Computed values

pyrite-type As$_{2}$Pt, gap: HSE06, wavelength: 589, thickness: 500; HSE06, changed by as much as spin-orbit coupling changes PBE's; theoretical fundamental gap including spin–orbit effects: 0.64 eV [lab value: band gap = 0.55 eV]
tetragonal Cu$_{2}$PdSe$_{4}$W in P$\bar{4}$2m, temperature: 300, bands: hse06, carriers: electrons, doping: 19; derived from HSE06 and from r2SCAN's bands fitted to HSE06's (with spin-orbit coupling); theoretical fundamental gap including spin–orbit effects: 1.36 eV
tetragonal Bi$_{2}$ClO$_{4}$Y in P4/mmm, gap: HSE06, wavelength: 589, thickness: 500; HSE06, changed by as much as spin-orbit coupling changes PBE's; theoretical fundamental gap including spin–orbit effects: 2.24 eV [lab value: band gap = 2.5 eV (powder, diffuse reflectance)]
orthorhombic ClFSn in Pnma, gap: HSE06, wavelength: 532, thickness: 500; HSE06, changed by as much as spin-orbit coupling changes PBE's; theoretical fundamental gap including spin–orbit effects: 4.20 eV
cubic IrSbTh in F$\bar{4}$3m, gap: HSE06, wavelength: 589, thickness: 500; HSE06, changed by as much as spin-orbit coupling changes PBE's; theoretical fundamental gap including spin–orbit effects: 0.96 eV
delafossite CuAlO2 in R-3m, temperature: 300, bands: hse06, carriers: holes, doping: 19; derived from HSE06 and from r2SCAN's bands fitted to HSE06's (with spin-orbit coupling); theoretical fundamental gap including spin–orbit effects: 3.47 eV
AsBr3CaSi in P3m1, no. 156, temperature: 300, carriers: holes, doping: 19; r2SCAN's bands with HSE06's correction to the gap (with spin-orbit coupling); theoretical fundamental gap including spin–orbit effects: 2.36 eV
monoclinic Ag$_{3}$AuCs$_{4}$I$_{8}$ in Pm; hybrid DFT (HSE06); theoretical fundamental gap including spin–orbit effects: 2.81 eV
orthorhombic Ba$_{2}$S$_{3}$Zn in Pnma, temperature: 300, bands: hse06, carriers: holes, doping: 19; derived from HSE06 and from r2SCAN's bands fitted to HSE06's (with spin-orbit coupling); theoretical fundamental gap including spin–orbit effects: 2.91 eV [lab value: band gap = 3.18 eV (powder, optical absorption spectrum)]
InP, temperature: 300, bands: hse06, carriers: electrons, doping: 19; derived from HSE06 and from r2SCAN's bands fitted to HSE06's (with spin-orbit coupling); theoretical fundamental gap including spin–orbit effects: 1.35 eV [lab value: band gap = 1.35 eV (300 K)]
orthorhombic Hg$_{2}$Li$_{2}$Te$_{3}$ in Imm2, temperature: 300, carriers: electrons, doping: 19; r2SCAN's bands with HSE06's correction to the gap (with spin-orbit coupling); theoretical fundamental gap including spin–orbit effects: 0.99 eV
tetragonal NaS$_{2}$Sc in I4$_{1}$/amd, temperature: 300, bands: hse06, carriers: holes, doping: 19; derived from HSE06 and from r2SCAN's bands fitted to HSE06's (with spin-orbit coupling); theoretical fundamental gap including spin–orbit effects: 2.47 eV
trigonal AgTe$_{2}$Y in P$\bar{3}$m1, temperature: 300, carriers: holes, doping: 19; r2SCAN's bands with HSE06's correction to the gap (with spin-orbit coupling); theoretical fundamental gap including spin–orbit effects: 0.93 eV
orthorhombic CsLuO$_{6}$Sn$_{2}$ in Cmcm, gap: HSE06, wavelength: 589, thickness: 500; HSE06 (with r2SCAN's spin-orbit coupling added); theoretical fundamental gap including spin–orbit effects: 4.27 eV; theoretical direct–fundamental bandgap difference ΔE$_{g}$ with spin-orbit coupling (SOC): 0.16 eV
defect chalcopyrite ZnGa2Se4 in I-4, temperature: 300, bands: hse06, carriers: holes, doping: 19; derived from HSE06 and from r2SCAN's bands fitted to HSE06's (with spin-orbit coupling); theoretical fundamental gap including spin–orbit effects: 2.38 eV [lab value: band gap = 2.2 eV (defect chalcopyrite, 298 K, approximate)]
trigonal CaMg$_{2}$N$_{2}$ in P$\bar{3}$m1, temperature: 300, carriers: holes, doping: 19; derived from HSE06 and from r2SCAN's bands with HSE06's correction to the gap (with spin-orbit coupling); theoretical fundamental gap including spin–orbit effects: 3.28 eV [lab value: band gap = 3.2 eV (trigonal P-3m1, powder, 300 K, diffuse reflectance)]
sulvanite-type Cu$_{3}$S$_{4}$Ta, temperature: 300, bands: hse06, carriers: electrons, doping: 19; derived from HSE06 and from r2SCAN's bands fitted to HSE06's (with spin-orbit coupling); theoretical fundamental gap including spin–orbit effects: 2.93 eV [lab value: band gap = 2.75 eV (powder, optical measurement)]
InSbO4 in I41md, temperature: 300, bands: hse06, carriers: holes, doping: 19; derived from HSE06 and from r2SCAN's bands fitted to HSE06's (with spin-orbit coupling); theoretical fundamental gap including spin–orbit effects: 2.31 eV
tetragonal GeS$_{4}$Zn$_{2}$ in I$\bar{4}$, temperature: 300, carriers: holes, doping: 19; derived from HSE06 and from r2SCAN's bands with HSE06's correction to the gap (with spin-orbit coupling); theoretical fundamental gap including spin–orbit effects: 3.08 eV
GaPN2 in P21; derived from HSE06 and from r2SCAN's bands fitted to HSE06's (with spin-orbit coupling); theoretical fundamental gap including spin–orbit effects: 2.90 eV
monoclinic ClSTl$_{3}$ in C2/m; derived from HSE06 and from r2SCAN's bands fitted to HSE06's (with spin-orbit coupling); theoretical fundamental gap including spin–orbit effects: 0.62 eV
tetragonal BeGeHgSe$_{4}$ in I$\bar{4}$; r2SCAN's bands with HSE06's correction to the gap (with spin-orbit coupling); theoretical fundamental gap including spin–orbit effects: 1.63 eV
spinel Al$_{2}$CdO$_{4}$, temperature: 300, carriers: holes, doping: 19; r2SCAN's bands with HSE06's correction to the gap (with spin-orbit coupling); theoretical fundamental gap including spin–orbit effects: 4.50 eV